DFT results

| Crystal | Symmetry | Case | observed | Method | Remark | Result |
|---|---|---|---|---|---|---|
| TaNbO5 | P21/m, no. 11 | pressurized to 8 GPa | - | PBE | - | hole mass (harmonic mean over directions) 2.003 m_e |
| Pt3Ag | Cmmm, no. 65 | -0.5% strain applied along the [001] axis | - | PBEsol | - | lattice constant a 5.567 Å; lattice constant b 8.009 Å; lattice constant c 2.733 Å; density 18.89 g/cm³; mean distance to the nearest neighbour 2.733 Å; shortest distance from Pt to its first shell of neighbours 2.733 Å |
| zinc-blende GaAs | F-43m | - | volume 22.59 Å³/atom (diffraction) | RPBE | - | volume 25 Å³/atom |
| YTaO4 | P-4m2 | at 2.5 GPa | - | PBEsol | - | change in volume -1.294 % |
| Ni | Fm-3m | - | bulk modulus 180 GPa (fcc, approximate value) | PBE | - | bulk modulus 192 GPa |
| Ca2TiGeN4 | I-4, no. 82 | uniaxially strained by -3% along [100], zero transverse strain | - | PBEsol | - | energy relative to the unstrained cell 10.54 meV/atom; uniaxial stress, positive in tension -8.234 GPa |
| rock-salt SrSe | Fm-3m | at 2 GPa | SrSe (Fm-3m) at ambient pressure: smallest direct gap 4.47 eV (single crystal, optical spectra) | RPBE | - | calculated smallest direct gap 3.144 eV |
| MgGa2SiO6 | P-6m2, no. 187 | - | - | PBE | - | volume 10 Å³/atom |
| SrAu5 | P6/mmm, no. 191 | - | volume 21.10 Å³/atom (diffraction) | vdW-DF2 | - | volume 25 Å³/atom |
| MgCo6Ge6 | P6/mmm | +3% biaxial strain in the (0001) plane | unstrained MgCo6Ge6 (P6/mmm): a = 5.071, c = 7.745 Å (diffraction) | PBEsol | - | lattice constant a 5.143 Å; lattice constant c 7.533 Å; density 7.831 g/cm³; mean distance to the nearest neighbour 2.416 Å; shortest distance from Ge to its first shell of neighbours 2.397 Å; longest distance from Ge to its first shell of neighbours 2.655 Å |
| ordered PtGe0.25Si0.75 | Pm, no. 6 | biaxial ε_∥ = +0.5%, (001) plane | - | PBE | - | density of states within about 0.2 eV of the Fermi level 0.248 states/eV per atom; energy relative to the unstrained cell 0.566 meV/atom; mean in-plane stress, positive in tension 1.180 GPa |
| ZrTiTaN3 | P-3m1, no. 164 | P-3m1 ordered phase, 33% dissimilar pairs | - | PBEsol | - | volume 11 Å³/atom |
| TaWC | P3m1, no. 156 | cell parameters taken from TaNbC | - | RPBE | - | density of states within about 0.2 eV of the Fermi level 0.374 states/eV per atom; mean Fermi velocity 6.186 10⁵ m/s |
| Nb3ReS4Se4 | P3m1 | -1% biaxial strain in the (0001) plane | - | r2SCAN+D3(BJ) | - | density of states within about 0.4 eV of the Fermi level 0.644 states/eV per atom; energy relative to the unstrained cell 3.185 meV/atom; mean in-plane stress, positive in tension -2.385 GPa |
| LaPO4 | I41/amd, no. 141 | - | LaPO4 (P21/c): volume 12.66 Å³/atom (diffraction) | PBEsol | - | volume 14 Å³/atom |
| MgSiN2 | R-3m, no. 166 | - | - | SevenNet-0+D3(BJ) (machine-learned potential) | - | volume 8 Å³/atom |
| HgMnF4 | P-43m, no. 215 | cell parameters taken from InMnF4 | - | revPBE | - | net moment 0.0 μB/atom |
| Ge4SeS7 | - | sheet, on the lattice of Sn4SeS7 | - | PBE | - | calculated band gap 0.6 eV |
| Ge2SnTiO6 | Amm2 | - | - | PW91 | - | calculated smallest direct gap 1.873 eV |
| HfSn3S3Se5 | Pm, no. 6 | biaxial ε_∥ = -0.75%, (001) plane | - | PBE+D3(BJ) | - | lattice constant a 6.495 Å; lattice constant b 3.710 Å; lattice constant c 12.03 Å; density 5.876 g/cm³; mean distance to the nearest neighbour 2.616 Å; shortest distance from Se to its first shell of neighbours 2.672 Å |
| YGa2N3 | P-3m1, no. 164 | - | - | LDA | - | hole mass (harmonic mean over directions) 0.666 m_e |
| VW | I41/amd, no. 141 | biaxial ε_∥ = -3%, (001) plane | - | PET-MAD-S 1.6 (machine-learned potential) | - | volume 14 Å³/atom |
| GeBi2Te4 | - | sheet | - | LDA | doubtful | ionization energy 5.5 eV |
| HfTiNb2Si4 | Pm, no. 6 | - | - | PET-OMat-S (machine-learned potential) | - | lowest optical phonon at the zone centre (negative if imaginary) 137.7 cm⁻¹ |